TaSbO5 [Pm]
functional: PET-MAD-S 1.6 (machine-learned potential)
bulk modulus B0: 194 GPa

Al2As3Ga [P3m1, #156], +2.4% biaxial strain in the (0001) plane, other dimensions held
functional: PET-MAD-S 1.6+D3(BJ) (machine-learned potential)
strain energy per atom: 13.38 meV/atom
mean in-plane normal stress in the tension-positive convention: 3.765 GPa

Ba2I2O [Ibam, #72]
functional: DFT-LDA
remark: without LO-TO splitting
top zone-centre optical mode: 396 cm⁻¹

ordered Ge0.5Si0.5O2 [I4_1md, #109], +1% uniaxial strain along [110]
functional: DFT (PBE)
electron effective mass: 0.35 m0

Ga4Mn [Im-3m, #229], +3.6% biaxial strain in the (001) plane, other dimensions held
functional: PET-OMat-S (machine-learned potential)
strain energy per atom: 25.85 meV/atom
mean in-plane normal stress in the tension-positive convention: 5.942 GPa

ordered Ge0.625Si0.375 [P3m1, #156], -3.6% uniaxial strain along [0001], other dimensions held
functional: DFT (PBEsol)
average distance from each atom to its closest neighbor: 2.369 Å
shortest Ge–neighbor distance in the first coordination shell: 2.347 Å
longest Ge bond length in the first coordination shell: 2.421 Å

cubic perovskite barium metatitanate, at 4 GPa
functional: DFT (PBEsol)
remark: doubtful
single-crystal elastic constant C11: 351.5 GPa
experimental value: BaTiO3 (cubic, Pm-3m) at ambient pressure: C11 = 214 GPa

low quartz (silicon(IV) oxide)
functional: MACE-MPA-0 (machine-learned potential)
mean atomic volume: 13.4 A^3/atom
experimental value: volume = 12.56 Å³/atom (diffraction)

LuMo6S8 [R-3, #148], +1.2% biaxial strain in the (0001) plane
functional: PET-OMat-S (machine-learned potential)
mean atomic volume: 18.2 A^3/atom

CoGeMgO4 [Imma, #74], +1% biaxial strain in the (010) plane
functional: DFT (PBEsol)
mean atomic volume: 10.4 A^3/atom

Co9NbTaTi [P4mm, #99]
functional: MS2
mean atomic volume: 11.4 A^3/atom

CaPbTe2 [P4/mmm, #123]
functional: PET-MAD-S 1.6 (machine-learned potential)
mean atomic volume: 33.8 A^3/atom

InScO3 [R32]
functional: TPSS
electron effective mass: 0.34 m0

KNaAl2Te4 [I422], -1.5% uniaxial strain along [001]
functional: DFT (PBEsol)
strain energy per atom: 1.384 meV/atom
tension-positive uniaxial stress: -1.000 GPa

ordered TaTe1.5Se0.5, sheet
functional: r2SCAN meta-GGA
remark: doubtful: it includes the strain energy of another functional's geometry
formation energy: -0.48 eV atom⁻¹

N8PbSi5 [Pm, #6]
functional: PET-MAD-S 1.6 (machine-learned potential)
formation energy: -0.77 eV atom⁻¹

WMoSeTe3 [P3m1], -2% biaxial strain in the (0001) plane
functional: rev-vdW-DF2
unit-cell edge length a: 3.408 Å
c lattice constant: 13.95 Å
density: 8.780 g/cm³
average distance from each atom to its closest neighbor: 2.663 Å
shortest Se–neighbor distance in the first coordination shell: 2.552 Å
longest Se bond length in the first coordination shell: 2.552 Å

Cu2CoSnSe4 [C2], +3% biaxial strain in the (001) plane
functional: DFT (PBE)
unit-cell edge length a: 8.298 Å
unit cell dimension b: 11.76 Å
c lattice constant: 5.702 Å
density: 5.368 g/cm³
average distance from each atom to its closest neighbor: 2.454 Å
shortest Sn–neighbor distance in the first coordination shell: 2.650 Å
experimental value: unstrained Cu2CoSnSe4 (tetragonal, I-42m): density = 5.66 g/cm³ (X-ray density)

Cu2O [Pn-3m]
functional: PBEsol+D3(BJ)
remark: without LO-TO splitting
top zone-centre optical mode: 689 cm⁻¹
experimental value: highest zone-centre phonon = 605 cm⁻¹ (cuprite, single crystal, infrared reflectance with Kramers-Kronig transformation)

GeHgI4, sheet
functional: PW91
remark: doubtful: it includes the strain energy of another functional's geometry
formation energy: -0.40 eV atom⁻¹

ordered ScIn0.5Ga0.5O3 [R3, #146], R3 order with 62% unlike pairs
functional: DFT (PBE)
density: 5.203 g/cm³
average distance from each atom to its closest neighbor: 2.056 Å
unit-cell edge length a: 5.351 Å
c lattice constant: 28.61 Å

Ba2InO6Sb [P4/mmm, #123]
functional: SevenNet-l3i5 (machine-learned potential)
remark: without LO-TO splitting
top zone-centre optical mode: 659 cm⁻¹

ordered Mg0.2Zn0.8O [R3m, #160], +4.5% biaxial strain in the (0001) plane
functional: DFT (PBE)
unit-cell edge length a: 3.419 Å
c lattice constant: 38.68 Å
density: 4.653 g/cm³
average distance from each atom to its closest neighbor: 2.012 Å
shortest Mg–neighbor distance in the first coordination shell: 2.002 Å
longest Mg bond length in the first coordination shell: 2.046 Å

Sb2Se2Te [R-3m], -2% biaxial strain in the (0001) plane
functional: r²SCAN+rVV10
remark: without LO-TO splitting
top zone-centre optical mode: 207 cm⁻¹

AlCa2O6Ta [P4/mmm, #123], on the lattice of Pb2AlTaO6
functional: DFT (PBE)
remark: without LO-TO splitting
top zone-centre optical mode: 732 cm⁻¹

Sn2STe [P4/mmm]
functional: DFT (PBE)
mean atomic volume: 29.2 A^3/atom

ordered W0.5Mo0.5S2 [P-3m1, #164]
functional: PBE+D3(BJ)
mean atomic volume: 17.4 A^3/atom

Al4SnO8 [C2/m]
functional: rigid-ion Morse (force field)
mean atomic volume: 10.2 A^3/atom

chalcopyrite CuInSe2 [I-42d], +2.25% shear strain between [100] and [001]
functional: DFT (PBEsol)
remark: doubtful
shear stress: 0.716 GPa

BiC2Ta [P3m1, #156]
functional: PBE+D3(BJ)
density: 10.04 g/cm³
average distance from each atom to its closest neighbor: 2.187 Å
unit-cell edge length a: 3.611 Å
c lattice constant: 12.13 Å
average first-shell bond length around the Ta site: 2.127 Å

MoN3W2 [P-6m2, #187], -1% uniaxial strain along [1-100]
functional: DFT (PBE)
D(E) averaged from about 0.2 eV below to about 0.2 eV above EF: 0.540 states/eV per atom
strain energy per atom: 1.673 meV/atom
tension-positive uniaxial stress: -5.452 GPa

FeMn2Ni [P4/mmm, #123], +0.5% biaxial strain in the (100) plane
functional: PET-MAD-S 1.6 (machine-learned potential)
strain energy per atom: 0.578 meV/atom
mean in-plane normal stress in the tension-positive convention: 1.771 GPa